Simulation summary

Formula  Symmetry  System  Functional  Remark  Result  observed
monoclinic BaCa3Sn2Sb4  C2, monoclinic  at 4 GPa  GGA-PBEsol  -  mean atomic volume 27.8 Å3/atom  -
orthorhombic Mn3Co4Al  Cmmm, orthorhombic  -  GGA-PBEsol  -  magnetic moment 1.50 μ_B/atom  -
orthorhombic Au2Cu  Cmcm, orthorhombic  -  LAK  -  density of electronic states g(E) within roughly 0.4 eV on either side of the Fermi level 0.263 states/eV per atom  -
monoclinic InAl3STe5  Cm, monoclinic  on the lattice of InSb3STe5  rVV10  -  Voigt-Reuss-Hill Poisson ratio ν_VRH 0.263  -
orthorhombic Pb3LaSe4  Cmmm, orthorhombic  -  HSE  doubtful: it includes the strain energy of another functional's geometry  E_f -0.98 eV per atom  -
orthorhombic TaV2Si6  C222, orthorhombic  -  r²SCAN  -  density of electronic states g(E) within roughly 0.2 eV on either side of the Fermi level 0.443 states/eV per atom  -
tetragonal AgSnBi  P4/nmm, tetragonal  -  SevenNet-0 (machine-learned potential)  -  total energy with respect to the F-43m-ordered phase -6.043 meV per atom  -
Cr3Si-type V3Ge  -  +3.38% shear strain between [001] and [110]  r²SCAN  -  average distance from each atom to its closest neighbor 2.437 angstrom; distance from germanium to the closest atom in its first coordination shell 2.645 angstrom; maximum first-shell Ge–neighbour separation r_max 2.652 angstrom  -
monoclinic Na4MgSi2Se6  C2, monoclinic  -1% uniaxial strain along [100]  GGA-PBEsol  -  strain energy Es 0.488 meV per atom; uniaxial stress (+ tensile, − compressive) -0.554 GPa  -
tetragonal MnFe2Pt2Ni5  P4mm, tetragonal  -3.6% uniaxial strain along [001]  GGA-PBEsol  -  theoretical Eg 0.00 eV  -
Ta2SnO6  C2/c  -3% biaxial strain in the (010) plane  HSE  -  theoretical minimum vertical band gap 2.987 eV; hole effective mass mh* harmonically averaged over directions 0.989 m0; strain energy Es 16.04 meV per atom; mean biaxial stress (tension positive) -6.732 GPa  -
monoclinic Al5PAs3Sb  C2, monoclinic  C2 order with 50% unlike pairs  GGA-PBEsol  -  E_f -0.38 eV per atom  -
rhombohedral Zr3S5Se  R3, rhombohedral  -  rev-vdW-DF2  -  E_f -1.65 eV per atom  -
trigonal SiBi4Se7  P-3m1, trigonal  -1.5% biaxial strain in the (0001) plane  r2SCAN+rVV10  -  strain energy Es 3.721 meV per atom; mean biaxial stress (tension positive) -1.455 GPa  -
monoclinic Y4SbTe3S  Cm, monoclinic  -  r²SCAN  -  mean atomic volume 30.6 Å3/atom  -
orthorhombic POCl3  Pmn21, orthorhombic  at 4.5 GPa  HSE06+D3  -  theoretical minimum vertical band gap 6.393 eV; median optical excitation energy 12.07 eV  -
orthorhombic GaSc2N3  Amm2, orthorhombic  -  r²SCAN  -  cell parameter a 4.500 angstrom; b 3.587 angstrom; lattice parameter c 18.86 angstrom; mass density 4.399 g/cm^3; average distance from each atom to its closest neighbor 2.060 angstrom  -
tetragonal Ta2WAl  P4/mmm, tetragonal  -  optPBE-vdW  -  bulk modulus B 193 GPa  -
monoclinic W2Ru3Ni  Cm, monoclinic  -1.2% biaxial strain in the (100) plane  r2SCAN+SOC  -  theoretical Eg 0.00 eV  -
monoclinic In2Ga3N5  Cm, monoclinic  -  HSE  -  theoretical Eg 1.67 eV  In2Ga3N5 (alloy, P63mc): band gap = 2.05 eV (film, optical transmission)
tetragonal USn  I41/amd, tetragonal  -  LDA  -  density of electronic states g(E) within roughly 0.2 eV on either side of the Fermi level 2.402 states/eV per atom; mean magnitude of the group velocity on the Fermi surface 1.528 10⁵ m/s; electron spin polarization in an energy window around EF 52.41 %; maximum local spin moment 1.835 Bohr magnetons  -
tetragonal Ga2AlP2As  I4/mmm, tetragonal  -  GFN1-xTB (tight binding)  -  C44 20.72 GPa; Voigt-Reuss-Hill Poisson ratio ν_VRH 0.339; vL (polycrystal) 5.078 km s⁻¹; S-wave velocity of the polycrystalline material 2.507 km s⁻¹; θD^el 319.6 K  -
tetragonal Rb3TcO4  I-42m, tetragonal  -1% uniaxial strain along [100]  r²SCAN  -  effective mass of electrons 1.64 m0  -
trigonal Al3CoNi  P3m1, trigonal  -  HSE  -  C33 297.3 GPa; C44 89.48 GPa; Voigt-Reuss-Hill Poisson ratio ν_VRH 0.255; vL (polycrystal) 7.319 km s⁻¹; S-wave velocity of the polycrystalline material 4.196 km s⁻¹; θD^el 585.2 K  -